{"compound": "LuRbF4", "space_group": "#166", "method": "DFT-PBEsol", "ΔHf [eV per atom]": -3.6}
{"compound": "Hf2YN2", "space_group": "#164", "method": "DFT (r2SCAN)", "average volume per atom [A^3/atom]": 15}
{"compound": "Heusler AlZrCu2", "method": "DFT (r2SCAN)", "average volume per atom [A^3/atom]": 15}
{"compound": "CaTlI3", "space_group": "#148", "method": "HSEsol", "net magnetization [μ_B/atom]": 0.0}
{"compound": "PaSbTe", "space_group": "#129", "method": "r2SCAN+rVV10", "ΔHf [eV per atom]": -0.9}
{"compound": "SrCl3", "space_group": "#166", "method": "DFT-PBE", "ΔHf [eV per atom]": -1.6}
{"compound": "NaSn2Sb2", "space_group": "P-3m1", "method": "DFT (r2SCAN)", "net magnetization [μ_B/atom]": 0.0}
{"compound": "LCO (LiCoO2)", "space_group": "#33", "method": "r2SCAN+U", "net magnetization [μ_B/atom]": 0.0}
{"compound": "perovskite SrIrO3", "space_group": "Pnma", "method": "DFT-PBE", "maximum magnetic moment on an individual atom [μB]": 0.11, "magnetic polarization J [T]": 0.04, "magnitude of the spin polarisation of the Fermi-level density of states [%]": 8, "E(lowest non-FM order) − E(FM) [meV per magnetic atom]": 0.0}
{"compound": "potassium metatitanate (K2TiO3)", "space_group": "#36", "method": "r2SCANh", "formation energy with respect to competing phases [meV per atom]": 31}
{"compound": "Cs2In3Br9", "space_group": "P-3m1", "method": "hybrid DFT (HSE06)", "calculated min. direct gap [eV]": 2.05}
{"compound": "Al2Au2Th", "space_group": "#129", "method": "DFT (r2SCAN)", "crystal density [g/cm3]": 11.22, "cohesive energy of the solid [eV per atom]": 4.77, "D(EF) [per eV per atom]": 0.36}
{"compound": "MgSr2BaSi2O8", "space_group": "#164", "method": "hybrid DFT (HSE06)", "calculated E_gap [eV]": 6.7}
{"compound": "CsAgNiF6", "space_group": "F222", "method": "r2SCAN+U", "crystal density [g/cm3]": 4.53}
{"compound": "tungsten(VI) oxide (WO3)", "space_group": "#161", "method": "r2SCAN+D4", "calculated E_gap [eV]": 2.7, "expt.": "WO3 (P21/c): band gap = 2.8 eV (approximate)"}
{"compound": "Ni3Mo", "space_group": "#59", "method": "DFT-PBE", "G [GPa]": 90.9, "E [GPa]": 241}
{"compound": "Be2TaB2", "space_group": "#139", "method": "DFT (r2SCAN)", "net magnetization [μ_B/atom]": 0.0}
{"compound": "yttrium orthophosphate (YPO4)", "space_group": "#63", "method": "DFT (r2SCAN)", "calculated E_gap [eV]": 6.4, "expt.": "YPO4 (I41/amd): optical gap = 8.55 eV (powder, 7 K, exciton peak in VUV luminescence excitation spectrum)"}
{"compound": "Ga2BaSe4", "space_group": "#66", "method": "r2SCAN+rVV10", "crystal density [g/cm3]": 4.91, "formation energy with respect to competing phases [meV per atom]": -39, "cohesive energy of the solid [eV per atom]": 4.00, "expt.": "density = 4.78 g/cm³ (SrAl2Se4 type, directly measured density)"}
{"compound": "Mn2NaAsTe", "space_group": "#99", "method": "hybrid DFT (HSE06)", "average volume per atom [A^3/atom]": 28}
{"compound": "CrPdRbF6", "space_group": "#216", "method": "r2SCAN+U", "net magnetization [μ_B/atom]": 0.6}
{"compound": "Cd3Ba5", "space_group": "#140", "method": "the learned potential PET-MAD, at its own relaxed structure and not DFT's", "MLFF-relaxed volume [A^3/atom]": 44.05, "formation energy from geometry optimization with a machine learning interatomic potential alone [eV per atom]": -0.282, "ΔE_hull from MLFF-only structural relaxation [meV per atom]": 0.0}
{"compound": "rock-salt CdS", "space_group": "Fm-3m", "method": "DFT (r2SCAN)", "ΔHf [eV per atom]": -0.7, "expt.": "CdS (greenockite, P63mc): formation enthalpy = -161.9 kJ/mol, or -0.839 eV/atom (298.15 K)"}
{"compound": "NbMnPb2O6", "space_group": "#8", "method": "r2SCAN+U", "average volume per atom [A^3/atom]": 13}